Compound & Symmetry & Method & Bulk modulus B$_{0}$ [GPa] & measured \\
\hline
BaCO$_{3}$ & #160 & r²SCAN & 47 & BaCO3 (Pnma): bulk modulus 48 GPa (powder, high-pressure X-ray diffraction) \\